Ru2NiPtGeSi3 in Pm, monoclinic, superlattice with a 1 + 1 repeat by rSCAN => calculated band-gap energy 0.0 eV
MgCdSi2P4 in I-4, tetragonal by GLLB-SC => calculated band-gap energy 2.6 eV
NiPtFe2 in P4/mmm, tetragonal, superlattice with a 4 + 4 repeat by LDA (VWN) => calculated band-gap energy 0.0 eV
CdMgZn2Se2S2 in Cmm2, 1 + 1 superlattice by PBE0 => calculated band-gap energy 3.1 eV
GeSi2C3 in P63mc, hexagonal by hybrid DFT (HSE06) => calculated band-gap energy 2.8 eV
InAlN2 in P3m1, trigonal by GW (G₀W₀@PBE) => calculated band-gap energy 1.8 eV; vs measured: Al0.5In0.5N (alloy, wurtzite, P63mc): optical gap 2.56 eV (film, sputtered on sapphire, degenerate n-type 10^20-10^21 cm-3, Burstein-Moss shifted)
Mg3SbAs in P2/m, 1 + 1 superlattice by HSE06@PBE => calculated band-gap energy 0.9 eV
Li2TaNbO6 in R3, rhombohedral, superlattice with a 1 + 1 repeat by GW (G₀W₀@PBE) => calculated band-gap energy 5.1 eV
CdCl2 (cadmium chloride), freestanding sheet, bilayer, 180° twist, Cl on top of Cl by HSE06@PBE => calculated band-gap energy 5.2 eV
SrTiO3 (strontium titanate) in P4mm, tetragonal by hybrid DFT (HSE06) => calculated band-gap energy 3.3 eV; vs measured: SrTiO3 (Pm-3m): band gap 3.2 eV (298 K)
Li2BiSbS4 in Pmma, orthorhombic, superlattice with a 2 + 2 repeat by DFT (PBEsol) => calculated band-gap energy 0.0 eV
CdI2 (cadmium iodide), freestanding sheet, bilayer, parallel stacking, I over I by revPBE+D3(BJ)+SOC => calculated band-gap energy 2.1 eV
NaCl-type barium selenide by GW (G₀W₀@PBEsol) => calculated band-gap energy 3.0 eV; vs measured: band gap 3.7 eV
SnSe2 (tin diselenide), freestanding sheet, bilayer, parallel stacking, Se over Se by HSE06@PBE => calculated band-gap energy 1.3 eV
C (carbon), freestanding sheet, bilayer, parallel stacking, C above a hollow site by HSE03 => calculated band-gap energy 0.0 eV
Sn2Pb2S2SeTe in Pm, 4 + 4 superlattice by DFT (PBEsol) (remark: doubtful: the cells may differ in a second way, such as a distortion that only some of them made, so their differences needn't come from the stated change) => calculated band-gap energy 0.0 eV
3R-molybdenum diselenide by GW (G₀W₀@PBE) => calculated band-gap energy 1.0 eV; vs measured: MoSe2 (3-layer polytype, R3m): optical gap 1.4 eV (nanostructure, 2 layers, 4 K, photoluminescence)
MnFeS2O8 in C2/m, monoclinic, superlattice with a 1 + 1 repeat by LAK => calculated band-gap energy 1.3 eV
WMoP2SbAs in Pm, 2 + 2 superlattice by DFT (r2SCAN) => calculated band-gap energy 0.0 eV
Ni3Ga in Pm-3m by DFT (PBE) => calculated band-gap energy 0.0 eV; vs measured: band gap 0 eV (Cu3Au type, a metal, no gap)
cubic antiperovskite Sr3GeO in Pm-3m, cubic by PBE+D3 => calculated band-gap energy 0.0 eV
NaCl-type strontium selenide by HSE06@PBE => calculated band-gap energy 3.2 eV; vs measured: band gap 3.81 eV (single crystal, optical spectra)
Na2Sb2S3Te in Cm, monoclinic by hybrid DFT (HSE06) => calculated band-gap energy 1.4 eV
SrCa in Pmmm, orthorhombic, superlattice with a 3 + 3 repeat by DFT (PBE) => calculated band-gap energy 0.0 eV